First-principles data

PBEsol gives monoclinic copper lead arsenide (CuPb₂As₃) [Cc] a density of states within about 0.4 eV of the Fermi level of 0.265 states/eV per atom and a highest zone-centre vibration of the computed cell of 247.1 cm⁻¹.
r2SCAN+rVV10 predicts that cubic rhodium silicide (RhSi₂) [Fm3̄m] has a density of states within about 0.4 eV of the Fermi level of 0.299 states/eV per atom.
r2SCAN predicts that monoclinic ordered Ta₀.₅Nb₀.₅PtPd₄ [C2/m] has a density of states within about 0.4 eV of the Fermi level of 0.602 states/eV per atom, a highest zone-centre vibration of the computed cell of 213.2 cm⁻¹ and an energy of mixing from NbPtPd4 and TaPtPd4 in the Cmmm structure of 0.064 meV/atom.
HSE06 gives orthorhombic barium cadmium antimonide (BaCd₂Sb₂) [Fmmm] a density of states within about 0.4 eV of the Fermi level of 0.042 states/eV per atom and a highest zone-centre vibration of the computed cell of 146.6 cm⁻¹.
r2SCAN predicts that hexagonal W-Ru-Al compound W₂RuAl₃ [P6₃/mmc] has a density of states within about 0.4 eV of the Fermi level of 0.454 states/eV per atom.
mBEEF gives rhombohedral ordered Mg₀.₇₅Cd₀.₂₅Ge₂ [R3̄m] a density of states within about 0.4 eV of the Fermi level of 0.228 states/eV per atom.
HSE06 gives CaIn2Bi [C2/m] a density of states within about 0.4 eV of the Fermi level of 0.376 states/eV per atom.
r2SCAN+D3(BJ) predicts that trigonal HgB₂Si₈N₈ [P3̄m1] has a density of states within about 0.4 eV of the Fermi level of 0.426 states/eV per atom and a highest zone-centre vibration of the computed cell of 1219 cm⁻¹.
HSE06 gives orthorhombic calcium silver gold arsenide (Ca₄Ag₃AuAs₄) [Imm2] a density of states within about 0.4 eV of the Fermi level of 0.017 states/eV per atom.
r2SCAN gives L10 IrMn [P4/mmm] a density of states within about 0.4 eV of the Fermi level of 1.111 states/eV per atom and a largest spin moment on one atom of 3.436 μB.
HISS gives monoclinic Zr-Fe-Al compound Zr₂Fe₂Al [C2/m] a density of states within about 0.4 eV of the Fermi level of 0.368 states/eV per atom.
BEEF-vdW predicts that ZrPt6Si4 [P-6m2] (on the lattice of ZrNi6Si4) (remark: doubtful: the average over energy may be far from the value at the Fermi level itself, and can even change the other way) has a density of states within about 0.4 eV of the Fermi level of 0.339 states/eV per atom.
HSE06 predicts that YZr3Al8 [R3m] has a density of states within about 0.4 eV of the Fermi level of 0.305 states/eV per atom.
Measurements on unstrained YRuO3 (Pnma) find an ordered moment of 0.33 μB (for Ru, 1.7 K, neutron powder diffraction). r2SCAN predicts that perovskite YRuO₃ (+2.4% equibiaxial strain in (010)) has a density of states within about 0.4 eV of the Fermi level of 0.297 states/eV per atom, a spin polarisation near the Fermi level of -71.31 %, a largest spin moment on one atom of 0.674 μB, an energy relative to the unstrained cell of 13.46 meV/atom and a mean in-plane stress, positive in tension of 8.051 GPa.
TPSS gives trigonal titanium molybdenum nitride (TiMoN₂) [P312] a density of states within about 0.4 eV of the Fermi level of 0.328 states/eV per atom.
HSE03 predicts that tetragonal Nb-V-Al compound NbV₂Al [I4/mmm] has a density of states within about 0.4 eV of the Fermi level of 0.592 states/eV per atom, a highest zone-centre vibration of the computed cell of 358.2 cm⁻¹ and an energy of mixing from V3Al and Nb3Al in the P4/mmm structure of 50.76 meV/atom.
vdW-DF2 gives hexagonal Sr-Pd-Al-Ga compound Sr₂PdAl₂Ga [P6̄m2] a density of states within about 0.4 eV of the Fermi level of 0.632 states/eV per atom, a highest zone-centre vibration of the computed cell of 266.6 cm⁻¹ and an energy of mixing from Sr2PdGa3 and Sr2PdAl3 in the P-6m2 structure of -18.06 meV/atom.
WC gives tetragonal Pd-Au-Ni-Sn compound PdAuNi₂Sn₈ [I4/mmm] a density of states within about 0.4 eV of the Fermi level of 0.445 states/eV per atom.
WC predicts that Si5C [P-6m2] (-1% uniaxial strain along [1-100]) has a density of states within about 0.4 eV of the Fermi level of 0.131 states/eV per atom.
PBEsol gives trigonal TiMoGeC₃ [P3m1] (at the lattice parameters of TiMoSiC₃) a density of states within about 0.4 eV of the Fermi level of 0.179 states/eV per atom.
r2SCAN gives orthorhombic Mg₃La₃Cu₂AuZn₃ [Imm2] a density of states within about 0.4 eV of the Fermi level of 0.527 states/eV per atom, a highest zone-centre vibration of the computed cell of 202.2 cm⁻¹ and an energy of mixing from MgLaCuZn and MgLaAuZn in the F-43m structure of 1.857 meV/atom.
HSE06 predicts that ZnPdCu2 [P4/mmm] has a density of states within about 0.4 eV of the Fermi level of 0.202 states/eV per atom and a highest zone-centre vibration of the computed cell of 231.1 cm⁻¹.
r2SCAN predicts that Zr2SSeTe2 [P3m1] has a density of states within about 0.4 eV of the Fermi level of 0.256 states/eV per atom.
HSE06 gives Sr3TiAl2O9 [P-3m1] (-0.5% biaxial strain in the (0001) plane) a density of states within about 0.4 eV of the Fermi level of 0.395 states/eV per atom, an energy relative to the unstrained cell of 0.589 meV/atom and a mean in-plane stress, positive in tension of -1.788 GPa.